Computed values

Q: What does r2SCAN meta-GGA give for KCa2Ni2Ru4P6 in I4/mmm, no. 139?
A: The density is 5.44 g/cm^3, the E_hull (compound itself excluded from the hull) is -3 meV atom⁻¹, the energy of cohesion is 4.89 eV per atom and the DOS at EF is 0.38 per eV per atom.

Q: What does optB88-vdW give for ordered SnTe0.5Se0.5 in Pmc2_1, no. 26?
A: The E_form is -0.37 eV per atom.

Task: estimate the r²SCAN+rVV10 result for monoclinic NbTe2.
Answer: E_form -0.55 eV per atom

Task: estimate the HSE06 hybrid DFT result for Li4Ta3NbO12 in R3, no. 146.
Answer: calculated bandgap energy 5.21 eV
As measured, LiNb0.25Ta0.75O3 (alloy, R3c) has a band gap of 4.18 eV (diffuse reflectance).

Q: What does r2SCAN meta-GGA give for ordered Ba1.5Sr0.5Ge in P2_1/m, no. 11?
A: The cell volume per atom is 37.7 A^3/atom.

Task: estimate the r²SCAN+rVV10 result for AlVO4 in R-3, no. 148.
Answer: E_form -2.78 eV per atom

Q: What does r2SCAN meta-GGA give for In2(CN2)3 in C2, no. 5?
A: The rigidity modulus is 25 GPa and the elastic modulus is 67 GPa.

Task: estimate the HSE06 hybrid DFT result for MgZnTeSe in R3m.
Answer: calculated bandgap energy 2.25 eV

Task: estimate the r2SCAN meta-GGA result for BaAgScTe3 in Cmcm, no. 63.
Answer: net magnetization 0.00 μB/atom

Q: What does r2SCAN meta-GGA give for a (210)-oriented Pt3InN surface in Pm-3m, no. 221 (remark: perhaps lowered by a distortion)?
A: The surface formation energy is 0.26 J/m^2.

Q: What does DFT (PBEsol) give for a (212)-oriented MgNbAl2 surface in P4/mmm, no. 123?
A: The workfunction is 4.16 eV.

Q: What does r2SCAN meta-GGA give for CoAl3O6 in Ia-3, no. 206?
A: The cell volume per atom is 8.8 A^3/atom.